Simulation summary

* Mo₂CrRuN₄ [P3m1], P3m1 site ordering, fraction of unlike pairs = 4%: rMS-RPBEl average DOS within approximately ±0.4 eV of the Fermi level 0.578 states/eV per atom
* InGaAlN₃ [P4̄m2], Pmm2 site ordering, fraction of unlike pairs = 40%: mBEEF (remark: doubtful: it includes the strain energy of another functional's geometry) total energy with respect to the Pmm2 configuration with 60% unlike-atom pairs 4.324 meV atom⁻¹
* LaPtGe₂ [Cmcm], uniaxial strain ε = +2.4% along [010]: DFT (r2SCAN) largest Ge–ligand distance in the first coordination shell 2.552 Å, ⟨ε_⊥⟩ -0.860 %
* C15 CaNi2 [Fd-3m]: DFT (r2SCAN) average DOS within approximately ±0.2 eV of the Fermi level 0.882 states/eV per atom, G_H 44.52 GPa, modulus of elasticity (Hill average) 116.6 GPa, elastic modulus C11 150.8 GPa, elastic modulus C12 77.92 GPa, elastic modulus C44 50.90 GPa
* HfPdAu6 [C2/m], C2/m order with 83% unlike pairs: MACE-MPA-0 (machine-learned potential) volume 17.8 Å3/atom
* YIn₃N₄ [Pm3̄m]: DFT (PBEsol) average DOS within approximately ±0.2 eV of the Fermi level 0.097 states/eV per atom, G_H 104.8 GPa, modulus of elasticity (Hill average) 260.9 GPa, elastic modulus C11 291.0 GPa, elastic modulus C12 110.8 GPa, elastic modulus C44 115.9 GPa
* ZrSn₃S₅Te₃ [P3m1]: r2SCAN+D3(BJ) volume 26.3 Å3/atom
* GeBi3O7 [C2221]: DFT (r2SCAN) (remark: doubtful: the average over energy may be far from the value at the Fermi level itself, and can even change the other way) average DOS within approximately ±0.4 eV of the Fermi level 0.273 states/eV per atom
* C₆H₅ClN₂ [P1̄]: rVV10 volume 11.3 Å3/atom; vs measured: volume = 12.61 Å³/atom (123 K, diffraction)
* CaPtGa₆ [P4/mmm], biaxially strained by +1% in the (001) plane, cell otherwise fixed: PET-OMAD-S (machine-learned potential) elastic strain energy 1.663 meV atom⁻¹, mean in-plane stress (negative in compression) 1.401 GPa
* Ge₂Bi₂S₅, free-standing 2D crystal, keeping the Ge₂Bi₂Se₅ lattice: HSE12s CBM depth below vacuum 5.58 eV
* RbAg₂AuS₂ [C2/m], C2/m site ordering, fraction of unlike pairs = 33%: MACE-MPA-0 (machine-learned potential) transverse wave speed c_T in a polycrystalline solid 0.897 km/s, Debye temperature from elastic constants 95.57 K
* ZnSn3O4 [P4mm]: rev-vdW-DF2 formation enthalpy -1.36 eV per atom
* Pb₃F₄Br₂ [P3̄m1]: hybrid DFT (HSE06) calculated lowest direct bandgap 4.554 eV, G_H 6.71 GPa, modulus of elasticity (Hill average) 17.24 GPa, elastic modulus C11 45.62 GPa, elastic modulus C12 15.20 GPa, elastic modulus C13 5.74 GPa
* Cs₆AgAuO₂ [P6̄m2]: SCAN volume 38.4 Å3/atom
* Rb₂ZnCdAs₂ [P4̄m2], keeping the Cs₂ZnCdAs₂ lattice: hybrid DFT (HSE06) mean NN distance 2.996 Å, average nearest-neighbor distance at the 18-coordinate Rb site 4.104 Å
* CaHfSiO₅ [C2/c]: DFT (PBEsol) average electron effective mass 0.52 m₀
* TiPt₂Se₃Te₃ [P31m]: rev-vdW-DF2 volume 24.0 Å3/atom
* ordered Al₀.₂₅Ga₀.₇₅N [Amm2]: DFT-LDA m_h* (harmonic average over directions) 0.719 m₀
* Y₄SnPTe₂ [Imma]: hybrid DFT (HSE06) calculated E_g 0.00 eV
* InGa₄AlAs₆ [Pmm2]: r2SCAN+D3(BJ) calculated lowest direct bandgap 0.895 eV
* K₂Ta₂Se₃S [P3m1]: DFT (r2SCAN) G_H 45.99 GPa, modulus of elasticity (Hill average) 113.5 GPa, elastic modulus C11 135.2 GPa, elastic modulus C12 44.58 GPa, elastic modulus C13 33.55 GPa
* CrRh [R-3m]: DFT (PBEsol) (remark: not the ground state; doubtful) volume 12.6 Å3/atom
* LaLi₃Al₂ [P6/mmm], uniaxial strain ε = +0.5% along [112̄0]: sX-LDA calculated E_g 0.00 eV
* PInO₃ [Pnma]: GAM m_h* (harmonic average over directions) 1.939 m₀
* TaMoRu₂Ni₂Si₆ [Cm], uniaxial strain ε = +3% along [001]: DFT (PBEsol) calculated E_g 0.00 eV
* CrPd₁₂ [Im3̄]: hybrid DFT (HSE06) (remark: not the ground state) calculated E_g 0.00 eV
* Ta₄W₃Ru [C2/m]: DFT (PBEsol) volume 16.3 Å3/atom
* Sr2Co2CuO5 [Amm2]: DFT (r2SCAN) average DOS within approximately ±0.2 eV of the Fermi level 0.240 states/eV per atom, spin polarisation in the vicinity of the Fermi level -48.53 %, maximum atom-resolved spin moment 2.366 μ_B
* C₆H₄BrN₃ [Fdd2]: rVV10 mass density 1.977 g/cm^3, mean NN distance 1.251 Å, lattice parameter a 14.35 Å, cell length b 22.56 Å, c-axis lattice parameter 8.218 Å, average distance from the Br site to its first coordination shell 2.060 Å
* La2STeH2 [P-3m1]: PET-MAD-S 1.6+D3(BJ) (machine-learned potential) G_H 44.09 GPa, modulus of elasticity (Hill average) 109.8 GPa, elastic modulus C11 136.5 GPa, elastic modulus C12 44.01 GPa, elastic modulus C13 44.21 GPa, elastic modulus C33 112.7 GPa
* Ti₅In₂ [C2/m], uniaxial strain ε = -3% along [001]: DFT (r2SCAN) calculated E_g 0.00 eV